DFT results

Measurements on unstrained GaN (P63mc) find a C44 of 105 GPa (298 K), a Poisson's ratio of 0.18 (single crystal, 298 K), a longitudinal speed of sound of 7.799 km/s (single crystal, average of measured single-crystal elastic constants) and a transverse speed of sound of 4.444 km/s (single crystal, average of measured single-crystal elastic constants). Measurements on unstrained GaN (wurtzite, P63mc) find a C33 of 398 GPa. GaN (gallium nitride) (-3% uniaxial deformation along [0001]) was studied in DFT (PBEsol), where its elastic stiffness c33 equals 379.5 GPa, its elastic stiffness c44 equals 95.45 GPa, its strain-induced change in total energy equals 11.79 meV atom⁻¹, its ν_VRH equals 0.279, its polycrystalline longitudinal elastic wave velocity vl equals 7.451 km/s and its polycrystalline shear wave velocity equals 4.126 km/s.